The (130) surface of C4N4S3 (P21/m, #11) was studied in r2SCAN+rVV10, where its surface energy equals 0.18 J m-2.
ZrNCl (R-3m) (start: r²SCAN) was studied in GW (G₀W₀@r2SCAN), where its calculated E_g equals 3.06 eV. In experiments on ZrNCl (R-3m), the band gap is 2.5 eV.
ThCrB4 (Pbam, #55) was studied in r2SCAN+DMFT at 600 K with a fixed double counting, where its share of the density of states projected onto magnetic ions at the poorer gap edge in dynamical mean-field theory (0 if there is no gap or a wide band sets it) equals 0.00 % and its mean long-time local moment on chromium in dynamical mean-field theory equals 0.55 Bohr magnetons.
Within r2SCAN, SrBiO3 (P21/c, #14) is found to have an enthalpy of formation of -2.00 eV/atom.
The (131) surface of La3Ni2In7 (Cmmm, #65) (without spin polarization) was studied in r2SCAN, where its surface energy equals 0.94 J m-2.
Within derived from VASP (r2SCAN) and from the RPA on formation and cohesion (on r2SCAN's orbitals), ScMg2Zn (I4/mmm, #139) is found to have a RPA correction to the DFT formation energy of 0.035 eV/atom.
alpha-PbO2-type MgF2 was studied in r2SCAN, where its average volume per atom equals 10.7 A^3/atom. When MgF2 (P42/mnm) is measured, the volume is 10.73 Å³/atom (diffraction).
RbSbTe2 (R-3m, #166) was studied in AFQMC on cohesion (against r2SCAN+rVV10), where its auxiliary-field quantum Monte Carlo correction to the cohesive energy equals -0.08 eV/atom.
Ni3InSn2 (P6/mmm, #191) (u: 4.5, double counting: fixed, bands: pbesol, kelvin: 600) was studied in PBEsol+DMFT at 600 K with U = 4.5 eV and a fixed double counting, paramagnetic, where its DMFT gap in the paramagnetic phase equals 0.0 eV, its DFT+DMFT mass enhancement factor equals 1.08, its DMFT electronic specific heat coefficient per formula unit equals 4.5 mJ/(mol K²), its max. long-lived local moment m_z (DMFT, PM phase) equals 0.04 Bohr magnetons and its largest equal-time local moment along one axis in DMFT equals 0.95 Bohr magnetons.
Within r2SCAN+U, the (101) surface of Ba4FeNbO8 (P21/c, #14) is found to have a surface energy of 0.69 J m-2.
Within r2SCAN+U+rVV10, AgCoF6 (P-1, #2) is found to have a ρ_calc of 4.65 g/cm³.
Ti4TaB6 (Cmmm, #65) was studied in r2SCAN+DMFT at 600 K with a fixed double counting, paramagnetic, where its DMFT gap in the paramagnetic phase equals 0.0 eV, its DFT+DMFT mass enhancement factor equals 1.12, its DMFT electronic specific heat coefficient per formula unit equals 11.7 mJ/(mol K²), its largest equal-time local moment along one axis in DMFT equals 1.57 Bohr magnetons and its max. long-lived local moment m_z (DMFT, PM phase) equals 0.10 Bohr magnetons.
Within diffusion Monte Carlo on cohesion (with LDA's fixed nodes, against r2SCAN+rVV10), SiTeS (C2/m, #12) is found to have a ΔE_coh (DMC − DFT) of -0.09 eV/atom.
Within r2SCAN, LiAlGe (F-43m, #216) is found to have an average volume per atom of 17.7 A^3/atom. As measured, it has a volume of 17.81 Å³/atom (293 K, diffraction).
Mg2Ga2Te5 (P-3m1, #164) was studied in optB86b-vdW, where its net magnetic moment μ equals 0.00 μB/atom.
Within r2SCAN+rVV10, the (101) surface of ε-Zn(OH)2 is found to have an ionization potential of 5.88 eV.
La2O (P4/mmm, #123) was studied in r2SCAN, where its compression modulus equals 74 GPa.
Ca2Sn3O8 (C2/m, #12) was studied in HSE06, where its calculated min. direct gap equals 4.59 eV.
WN2 (P6422) was studied in HSE06, where its calculated E_g equals 1.61 eV.
PbNiF6 (R-3, #148) was studied in r2SCAN+U, where its average volume per atom equals 13.4 A^3/atom. Experiment gives it a volume of 13.71 Å³/atom (diffraction).
Within r2SCAN, Cs2O (Fm-3m, #225) is found to have an enthalpy of formation of -1.04 eV/atom. In experiments on Cs2O (anti-CdCl2 type, R-3m), the formation enthalpy is -346 kJ/mol.
Within r2SCAN, Gd3Os (Pnma, #62) is found to have an average volume per atom of 27.3 A^3/atom.
LaCoAl4 (Cmcm) was studied in r2SCAN, where its ρ_calc equals 4.61 g/cm³, its formation energy with respect to competing phases equals 51 meV per atom, its crystal binding energy relative to isolated atoms equals 4.29 eV/atom and its total density of states (TDOS) at E_F equals 0.37 per eV per atom. When LaCoAl4 (orthorhombic, Pmma) is measured, the density is 4.61 g/cm³.
Within r2SCAN, MnPd4 (I4/m, #87) is found to have a modulus of rigidity of 53 GPa and a Young's modulus of elasticity of 144 GPa.